Computed values

compound; symmetry; system; functional; remark; result; experiment
willemite-II N4Si3; -; -; PBEsol0; -; "computed widest gap near the Fermi level 6.066 eV; computed gap between filled and empty levels 6.066 eV"; N4Si3 (amorphous): band gap = 5.0 eV (stoichiometric)
Ba2TiRuO6; Fm-3m; V substituting for Ti, 1 in 4; DFT-PBEsol; -; substitution energy 1.97 eV; -
rhombohedral GeTe(11-20) slab; -; d_slab = 6.2 Å; DFT-PBEsol; -; computed band gap 0.40 eV; bulk GeTe (R3m): optical gap = 0.5 eV
AlN; F-43m; neutral interstitial Li atom, in the aluminum-rich limit, using a cell of 32 atoms; DFT-r2SCAN; -; formation energy 2.73 eV; -
Ge3MnNi2Pd3; Amm2; -; AM05; -; "density of states within about 0.4 eV of the Fermi level 0.416 states/eV per atom; spin polarisation near the Fermi level -30.24 %; largest spin moment on one atom 3.524 μB; energy of mixing from MnPdGe and NiPdGe in the P-62m structure 18.97 meV/atom"; -
GeO3Pb(001) slab; C2/m; d_slab = 6.7 Å; DFT (LDA); -; electron affinity 4.32 eV; -
TaNbN2; P-6m2; (11-20) surface, 5.9 Å film; DFT-PBEsol; -; density of states within about 0.2 eV of the Fermi level 0.628 states/eV per atom; -
HfO4Sn; Cmmm; In substitutional on Sn, 1-in-4 doping, with +3% equibiaxial strain parallel to (001), a {001} plane of the underlying tetragonal lattice; DFT-PBEsol; -; "lattice constant a 6.977 Å; lattice constant b 7.029 Å; lattice constant c 3.161 Å; mean distance from the doped site to its 6 nearest neighbours 2.181 Å; change in volume per atom 0.686 %"; -
Pd4S(100) slab; P-42_1c; d_slab = 7.7 Å; DFT-PBEsol; -; "mean distance to the nearest neighbour 2.245 Å; distance between the film's outermost nuclei 6.878 Å; shortest distance between two atoms 2.172 Å"; -
As2Hf2Mn; Cm; -; SevenNet-l3i5 (machine-learned potential); -; "transverse speed of sound in a polycrystal 1.821 km/s; elastic Debye temperature 233.4 K"; -
h-ZrRuP; P-62m; (10-10) surface, 11.1 Å film; MACE-MPA-0 (machine-learned potential); -; surface energy 1.99 J/m²; -
BiFeO6Sc2; R3; -; DFT-PBE; -; "lattice constant a 5.487 Å; lattice constant c 14.48 Å"; -
GePd2; P31m; Ga substitutional on Ge (site 1 of 2), substituted fraction x = 1/9; DFT-r2SCAN; doubtful: it includes the strain energy of another functional's geometry; substitution energy -0.37 eV; -
Al6As2PSb3; Cm; -; DFT-PBE; -; mean electron effective mass 0.11 electron masses; -
HfSeTe; P3m1; 2D sheet, 1L; DFT (LDA); doubtful: it includes the strain energy of another functional's geometry; formation energy -0.99 eV per atom; -
N2OTi2; Cc; -; DFT (LDA); -; hole mass (harmonic mean over directions) 1.061 m_e; -
ordered Hf0.5Zr0.5O2(010) slab; Pmmn; d_slab = 7.2 Å; DFT-PBE; -; ionization potential 6.06 eV; -
rutile GeO2(100) slab; P4_2/mnm; d_slab = 11.1 Å; LAK; -; electron affinity 5.95 eV; -
w-BN(11-20) slab; P6_3mc; d_slab = 5.1 Å; HSE03; -; computed band gap 5.10 eV; bulk BN (phase not stated): band gap = 6.4 eV (300 K, indirect)
Ru(0001) slab; -; d_slab = 8.5 Å; WC; -; density of states within about 0.2 eV of the Fermi level 1.200 states/eV per atom; -
beta-O5V2; P2_1/m; -; r2SCAN+rVV10; -; computed band gap 1.72 eV; O5V2 (orthorhombic Pmmn): optical gap = 2.08 eV (powder, 300 K, UV-vis diffuse reflectance)
CdCl2-type Cl2Co; R-3m; -; rev-vdW-DF2; -; formation energy -0.68 eV per atom; formation enthalpy = -312.5 kJ/mol (hexagonal, 298 K)
ordered In0.4Al0.6P(100) slab; Imm2; d_slab = 6.0 Å; RPBE+D3(BJ); -; electron affinity 4.82 eV; -
TaNbTiVSe8; P-1; -; DFT-PBE; -; net magnetic moment 0.19 μB per atom; -